Computed values

Ba2 In6 Mg1 (space group P-3m1) / r2SCAN / barium electric field gradient (Vzz) 0.83 ×10²¹ V/m² / asymmetry parameter η of the Ba EFG tensor 0.00 / Ba NQCC (absolute value) 4.71 MHz / position of the highest-frequency peak in the barium NQR spectrum 2.36 MHz / magnesium electric field gradient (Vzz) -0.30 ×10²¹ V/m² / asymmetry parameter η of the Mg EFG tensor 0.00
CsRb3Au2P2 (space group Pm) / r2SCAN+rVV10 / cesium electric field gradient (Vzz) -8.00 ×10²¹ V/m² / asymmetry parameter η of the Cs EFG tensor 0.66 / Cs NQCC (absolute value) 0.663 MHz / position of the highest-frequency peak in the cesium NQR spectrum 0.136 MHz
MoRh4Pt4 (space group I4/mmm) / r2SCAN / molybdenum electric field gradient (Vzz) -2.56 ×10²¹ V/m² / asymmetry parameter η of the Mo EFG tensor 0.00 / Mo NQCC (absolute value) 1.36 MHz / position of the highest-frequency peak in the molybdenum NQR spectrum 0.409 MHz
I6 Sr2 Yb1 (space group P-31m) / r2SCAN+rVV10 / iodine electric field gradient (Vzz) 15.6 ×10²¹ V/m² / asymmetry parameter η of the I EFG tensor 0.98 / I NQCC (absolute value) 260 MHz / position of the highest-frequency peak in the iodine NQR spectrum 68.9 MHz
B-V2O5 (space group C2/c) / r2SCAN / vanadium electric field gradient (Vzz) 4.62 ×10²¹ V/m² / asymmetry parameter η of the V EFG tensor 0.43 / V NQCC (absolute value) 5.80 MHz / position of the highest-frequency peak in the vanadium NQR spectrum 1.22 MHz; vs expt.: V2O5 (Pmmn): field gradient asymmetry = 0.04 (for V, by nuclear magnetic resonance, on a single crystal), quadrupole coupling = 0.805 MHz (for V, for ⁵¹V, by nuclear magnetic resonance, on a single crystal)
Mg2 Ni1 O8 Ta2 (space group C2/c) / r2SCAN+U / magnesium electric field gradient (Vzz) 1.60 ×10²¹ V/m² / asymmetry parameter η of the Mg EFG tensor 0.66 / Mg NQCC (absolute value) 7.70 MHz / position of the highest-frequency peak in the magnesium NQR spectrum 2.15 MHz / nickel electric field gradient (Vzz) -2.24 ×10²¹ V/m² / asymmetry parameter η of the Ni EFG tensor 0.04
Sb1 Ta3 (space group P4/mmm) / r2SCAN / antimony electric field gradient (Vzz) 4.62 ×10²¹ V/m² / asymmetry parameter η of the Sb EFG tensor 0.00 / Sb NQCC (absolute value) 60.6 MHz / position of the highest-frequency peak in the antimony NQR spectrum 18.2 MHz
Al2 Fe1 Y6 (space group P-62m) / r2SCAN / iron electric field gradient (Vzz) 0.19 ×10²¹ V/m² / asymmetry parameter η of the Fe EFG tensor 0.00 / aluminum electric field gradient (Vzz) 2.98 ×10²¹ V/m² / asymmetry parameter η of the Al EFG tensor 0.00 / Al NQCC (absolute value) 10.6 MHz / position of the highest-frequency peak in the aluminum NQR spectrum 3.17 MHz
H5 Li4 Rh1 (space group I4/mmm) / r2SCAN / lithium electric field gradient (Vzz) 0.18 ×10²¹ V/m² / asymmetry parameter η of the Li EFG tensor 0.06 / Li NQCC (absolute value) 0.170 MHz / position of the highest-frequency peak in the lithium NQR spectrum 0.085 MHz / rhodium electric field gradient (Vzz) -2.77 ×10²¹ V/m² / asymmetry parameter η of the Rh EFG tensor 0.00
In3 Pd1 Rh2 (space group P4/mmm) / r2SCAN / rhodium electric field gradient (Vzz) 1.53 ×10²¹ V/m² / asymmetry parameter η of the Rh EFG tensor 0.00 / palladium electric field gradient (Vzz) 1.56 ×10²¹ V/m² / asymmetry parameter η of the Pd EFG tensor 0.00 / Pd NQCC (absolute value) 24.9 MHz / position of the highest-frequency peak in the palladium NQR spectrum 7.48 MHz
Ca1 Rh6 Si1 Sn3 (space group P-6m2) / r2SCAN / silicon electric field gradient (Vzz) 0.82 ×10²¹ V/m² / asymmetry parameter η of the Si EFG tensor 0.00
C15H13Cl3EuN3O (space group P-1) / r2SCAN+rVV10 / oxygen electric field gradient (Vzz) -13.9 ×10²¹ V/m² / asymmetry parameter η of the O EFG tensor 0.74 / O NQCC (absolute value) 8.61 MHz / position of the highest-frequency peak in the oxygen NQR spectrum 2.38 MHz
Ga3 Ni2 Sc1 (space group P6/mmm) / r2SCAN / scandium electric field gradient (Vzz) 3.06 ×10²¹ V/m² / asymmetry parameter η of the Sc EFG tensor 0.00 / Sc NQCC (absolute value) 16.3 MHz / position of the highest-frequency peak in the scandium NQR spectrum 3.49 MHz / nickel electric field gradient (Vzz) 1.40 ×10²¹ V/m² / asymmetry parameter η of the Ni EFG tensor 0.00
As2 Ca2 Rh1 (space group C2/m) / r2SCAN / rhodium electric field gradient (Vzz) 9.11 ×10²¹ V/m² / asymmetry parameter η of the Rh EFG tensor 0.55
Cs1 O8 S2 Tl1 (space group P-3) / r2SCAN / cesium electric field gradient (Vzz) 6.36 ×10²¹ V/m² / asymmetry parameter η of the Cs EFG tensor 0.00 / Cs NQCC (absolute value) 0.528 MHz / position of the highest-frequency peak in the cesium NQR spectrum 0.113 MHz / thallium electric field gradient (Vzz) -4.81 ×10²¹ V/m² / asymmetry parameter η of the Tl EFG tensor 0.00
Ru1 Ta2 V1 (space group P4/mmm) / r2SCAN / tantalum electric field gradient (Vzz) -0.51 ×10²¹ V/m² / asymmetry parameter η of the Ta EFG tensor 0.00 / Ta NQCC (absolute value) 39.0 MHz / position of the highest-frequency peak in the tantalum NQR spectrum 8.36 MHz / vanadium electric field gradient (Vzz) 3.96 ×10²¹ V/m² / asymmetry parameter η of the V EFG tensor 0.00
MnZrSe4 (space group P2/m) / r2SCAN+rVV10 / manganese electric field gradient (Vzz) 1.67 ×10²¹ V/m² / asymmetry parameter η of the Mn EFG tensor 0.49 / Mn NQCC (absolute value) 13.4 MHz / position of the highest-frequency peak in the manganese NQR spectrum 3.84 MHz / zirconium electric field gradient (Vzz) -1.99 ×10²¹ V/m² / asymmetry parameter η of the Zr EFG tensor 0.62
Ba2 O1 S1 (space group R-3m) / r2SCAN+rVV10 / barium electric field gradient (Vzz) 1.77 ×10²¹ V/m² / asymmetry parameter η of the Ba EFG tensor 0.00 / Ba NQCC (absolute value) 10.1 MHz / position of the highest-frequency peak in the barium NQR spectrum 5.06 MHz / oxygen electric field gradient (Vzz) -0.075 ×10²¹ V/m² / asymmetry parameter η of the O EFG tensor 0.00
S1 Se2 Zr2 (space group C2/m) / r2SCAN / selenium electric field gradient (Vzz) 1.61 ×10²¹ V/m² / asymmetry parameter η of the Se EFG tensor 0.31 / sulfur electric field gradient (Vzz) 0.87 ×10²¹ V/m² / asymmetry parameter η of the S EFG tensor 0.57 / S NQCC (absolute value) 1.46 MHz / position of the highest-frequency peak in the sulfur NQR spectrum 0.767 MHz
Cr2 Ni1 S4 (space group C2/m) / r2SCAN / nickel electric field gradient (Vzz) -1.69 ×10²¹ V/m² / asymmetry parameter η of the Ni EFG tensor 0.81 / Ni NQCC (absolute value) 6.60 MHz / position of the highest-frequency peak in the nickel NQR spectrum 3.64 MHz / chromium electric field gradient (Vzz) -1.19 ×10²¹ V/m² / asymmetry parameter η of the Cr EFG tensor 0.20
C30H41KO6Si (space group R3m) / r2SCAN+rVV10 / potassium electric field gradient (Vzz) 2.82 ×10²¹ V/m² / asymmetry parameter η of the K EFG tensor 0.00 / K NQCC (absolute value) 4.11 MHz / position of the highest-frequency peak in the potassium NQR spectrum 2.06 MHz / silicon electric field gradient (Vzz) -2.00 ×10²¹ V/m² / asymmetry parameter η of the Si EFG tensor 0.00
Co1 Ni2 S3 (space group P3m1) / r2SCAN / cobalt electric field gradient (Vzz) 1.75 ×10²¹ V/m² / asymmetry parameter η of the Co EFG tensor 0.00 / Co NQCC (absolute value) 17.8 MHz / position of the highest-frequency peak in the cobalt NQR spectrum 3.81 MHz
Ni5 Ta1 Zn4 (space group P4/mmm) / r2SCAN / tantalum electric field gradient (Vzz) -5.96 ×10²¹ V/m² / asymmetry parameter η of the Ta EFG tensor 0.00 / Ta NQCC (absolute value) 457 MHz / position of the highest-frequency peak in the tantalum NQR spectrum 97.9 MHz
Co1 F6 Pa1 (space group R-3) / r2SCAN+U / cobalt electric field gradient (Vzz) 9.37 ×10²¹ V/m² / asymmetry parameter η of the Co EFG tensor 0.00 / Co NQCC (absolute value) 95.1 MHz / position of the highest-frequency peak in the cobalt NQR spectrum 20.4 MHz / fluorine electric field gradient (Vzz) 5.89 ×10²¹ V/m² / asymmetry parameter η of the F EFG tensor 0.08